Simulation summary

hexagonal HfVN2 [P-6, No. 174] by r2SCAN meta-GGA → formation energy per atom -1.42 eV/atom
HfGeO4 [P-4m2], on the lattice of HfZrO4 by DFT (PBEsol) → nearest-neighbor distance averaged over all atoms 1.995 Å, mean Ge-site bond distance (CN = 4) 1.981 Å
Hf3NbO8 [P-4m2] by MACE-MPA-0 (machine-learned potential) (remark: without LO-TO splitting) → highest phonon wavenumber at q = 0 (without LO–TO splitting) 682 cm^-1
zinc-blende PbTe [F-43m, No. 216] by DFT (PBE) → elastic stiffness coefficient c11 26.79 GPa, elastic stiffness coefficient c12 23.43 GPa, elastic stiffness coefficient c44 -4.47 GPa
orthorhombic Pb4SiGe5 [Imm2, No. 44] by PET-OMAD-S (machine-learned potential) → volume 29.3 Å^3/atom
orthorhombic MgSnP2C2 [Pmm2, No. 25] by PET-OMAD-S (machine-learned potential) (remark: doubtful: it relaxed to a cell whose proportions differ from the given one's by over 8%; without LO-TO splitting) → highest phonon wavenumber at q = 0 (without LO–TO splitting) 1146 cm^-1
hexagonal ZrSiC2 [P6_3mc, No. 186] by PET-OMat-S (machine-learned potential) → elastic stiffness coefficient c44 25.80 GPa, νH 0.344, polycrystalline longitudinal sound velocity 7.134 km/s, transverse sound velocity vt of the polycrystalline aggregate 3.474 km/s, θD from elastic constants 487.3 K
rhombohedral BaZnF2Cl2 [R-3m, No. 166] by SevenNet-l3i5 (machine-learned potential) → volume 24.7 Å^3/atom
monoclinic In2Al2As3Sb [Pm, No. 6] by TPSS → formation energy per atom -0.26 eV/atom
orthorhombic NiSi [Pmmn, No. 59], biaxial ε∥ = +2.4%, (010) plane by DFT (PBEsol) → unit cell dimension a 3.016 Å, lattice constant b 3.179 Å, lattice parameter c 4.790 Å, theoretical density 6.275 g/cm³, nearest-neighbor distance averaged over all atoms 2.361 Å, min. Ni–1NN distance 2.361 Å [experiment: NiSi (Pmmn): a = 3.027 Å (powder XRD, on the paper's own axes); unstrained NiSi (orthorhombic, Pnma): density = 5.92 g/cm³ (theoretical density)]
Ru3Ni [Immm] by DFT (PBEsol) → calculated E_gap 0.00 eV
orthorhombic IrSeTe [Pmn2_1, No. 31] by PET-MAD-S 1.6 (machine-learned potential) → bulk modulus 107 GPa
orthorhombic CuAuSn8 [C222, No. 21] by DFT (PBE) → theoretical density 7.873 g/cm³, nearest-neighbor distance averaged over all atoms 2.822 Å, unit cell dimension a 6.551 Å, lattice constant b 11.83 Å, lattice parameter c 6.586 Å, mean Cu-site bond distance (CN = 8) 2.812 Å
trigonal Rb3As5O9 [P31m, No. 157], same cell size and shape as Cs3As5O9 by DFT-LDA → calculated E_gap 2.83 eV
γ-Ge3N4 [Fd-3m, No. 227] by HSE06@PBE → calculated E_gap 3.10 eV
rhombohedral Sr2Hf7O16 [R-3, No. 148], biaxial ε∥ = -0.75%, (0001) plane by DFT (PBE) → out-of-plane strain normal to (0001) 0.568 %
tetragonal SnSi3 [P-4m2, No. 115] by HSE06 hybrid DFT → calculated smallest direct gap 1.036 eV
monoclinic Ga3Al3N4As2 [Cm, No. 8] by DFT (PBE) (remark: without LO-TO splitting) → highest phonon wavenumber at q = 0 (without LO–TO splitting) 585 cm^-1
hexagonal Mg17La2 [P6_3/mmc, No. 194], biaxial ε∥ = -1%, (11-20) plane by PET-MAD-S 1.6 (machine-learned potential) → volume 24.1 Å^3/atom [experiment: unstrained Mg17La2 (P63/mmc): volume = 25.05 Å³/atom (diffraction)]
trigonal WTa3Se4Te4 [P3m1, No. 156] by rVV10 → theoretical density 8.542 g/cm³, nearest-neighbor distance averaged over all atoms 2.706 Å, unit cell dimension a 3.572 Å, lattice parameter c 27.32 Å, mean Ta-site bond distance (CN = 6) 2.755 Å
wurtzite InAs, uniaxial ε_[1-100] = +2%, ε⊥ = 0 by GFN1-xTB (tight binding) (remark: without LO-TO splitting) → highest phonon wavenumber at q = 0 (without LO–TO splitting) 225 cm^-1 [experiment: InAs (P63mc): highest zone-centre phonon = 217.2 cm⁻¹ (nanostructure, 78 K, Raman scattering)]
Sr2CaTi3O9 [Cmmm], -1% uniaxial strain along [010] by MACE-MPA-0 (machine-learned potential) → strain energy per atom 1.002 meV atom⁻¹, σ_uniaxial (tensile > 0) -2.659 GPa
tetragonal LaRu2Si2 [I4/mmm, No. 139] by r2SCAN meta-GGA (remark: doubtful: it includes the strain energy of another functional's geometry) → formation energy per atom -0.94 eV/atom
rhombohedral Li4Mg2PbSn [R-3m, No. 166] by SevenNet-l3i5 (machine-learned potential) → volume 19.2 Å^3/atom